Simulation summary

r2SCAN gives B2 RuGa (221) a surface energy of 2.15 J/m².
In the lab, Zr2N2S (P63/mmc) shows a volume of 14.47 Å³/atom (diffraction). r²SCAN+rVV10 predicts that Zr2N2S in P6_3/mmc has a volume of 14.5 Å³ per atom.
r2SCAN predicts that La5Pt6 in Cmmm has a density of 11.37 g/cm³, an energy above competing phases of 14 meV/atom, a cohesive energy of 6.12 eV/atom and a states at Fermi level of 0.66 per eV per atom.
r2SCAN gives Sr2Fe4GeP3 in P4mm (remark: the crystal is unstable) an energy given off on taking up solid S of 4.56 eV per S atom.
r2SCAN predicts that CsLiZnO2 in I-4m2 has a shear modulus of 29 GPa and a Young's modulus of 75 GPa.
r2SCAN predicts that ordered Na0.8Li0.2F (010) in Immm has an ionization energy of 7.12 eV.
r2SCAN predicts that Sr2Fe2Ge2N in C2/m has a bulk modulus of 56 GPa.
PBEsol+DMFT at 600 K with a fixed double counting, paramagnetic predicts that Cr3S4-type FeTi2S4 in C2/m has a paramagnet's gap by DMFT of 0.0 eV, a largest instantaneous local moment along one axis by DMFT of 2.90 μB and a paramagnet's largest lasting local moment along one axis by DMFT of 2.73 μB.
r2SCAN predicts that Y6Ni2Rh (310) in Immm (no spin) has a work function of 3.20 eV.
r²SCAN with spin-orbit coupling, self-consistent gives Fe8Al3 in R-3m a self-consistent anisotropy constant K in r2SCAN of 0.65 MJ/m³ and a self-consistent anisotropy energy per magnetic atom in r2SCAN of 0.068 meV.
AFQMC on cohesion (against r²SCAN) gives Rb2HgSnTe4 in I-42m a correction by AFQMC to the cohesive energy of 0.06 eV per atom.
Experiment gives HgGa2Se4 (I-4) a band gap of 1.95 eV (single crystal, photoelectric measurements). r²SCAN+rVV10 predicts that defect chalcopyrite mercury selenogallate has a theoretical band gap of 1.41 eV.